KS$_{4}$SiYb (P2$_{1}$, no. 4) was studied in DFT (r2SCAN), where its volume equals 24.8 Å3/atom. In experiments on it, the volume is 24.10 Å³/atom (298 K, diffraction). Within revPBE, CuLaOS (P4/nmm, no. 129) is found to have a volume of 17.5 Å3/atom. When it is measured, the volume is 17.00 Å³/atom (diffraction). Within vdW-DF3-opt2, hauerite (MnS2) (Pa-3) is found to have a volume of 13.8 Å3/atom. In experiments on MnS2 (Pa-3), the volume is 18.76 Å³/atom (diffraction). Within PBE+D3, FeB-type BTi is found to have a volume of 10.3 Å3/atom. Experiment gives it a volume of 10.67 Å³/atom (diffraction). Within BLYP, Cu$_{6}$Sn$_{5}$ (C2/c, no. 15) is found to have a volume of 19.9 Å3/atom. When Cu6Sn5 (C2/c) is measured, the volume is 17.78 Å³/atom (diffraction). Within DFT (r2SCAN), CsCu2I3 (Cmcm) is found to have a volume of 36.0 Å3/atom. In experiments on it, the volume is 35.30 Å³/atom (diffraction). Within BLYP, Cs$_{2}$Ge$_{3}$MgSe$_{8}$ (P2$_{1}$2$_{1}$2$_{1}$, no. 19) (remark: it relaxed far from the starting structure) is found to have a volume of 39.3 Å3/atom. As measured, Cs2Ge3MgSe8 (P212121) has a volume of 30.95 Å³/atom (293 K, diffraction). Within revPBE+D3, monoclinic CrO$_{4}$Sr is found to have a volume of 14.7 Å3/atom. In the lab, it shows a volume of 14.26 Å³/atom (diffraction). Heusler GaHfPd$_{2}$ was studied in BLYP, where its volume equals 17.5 Å3/atom. Within r2SCANh, ZnWO4 (P2/c) is found to have a volume of 10.9 Å3/atom. Experiment gives it a volume of 11.07 Å³/atom (293 K, diffraction). CsI$_{3}$Sn (Pnma, no. 62) was studied in vdW-DF-cx (remark: it relaxed far from the starting structure), where its volume equals 45.2 Å3/atom. As measured, it has a volume of 43.59 Å³/atom (300 K, diffraction). Ba$_{8}$S$_{15}$Sn$_{4}$ (Pca2$_{1}$, no. 29) was studied in HSE06+D3, where its volume equals 27.5 Å3/atom.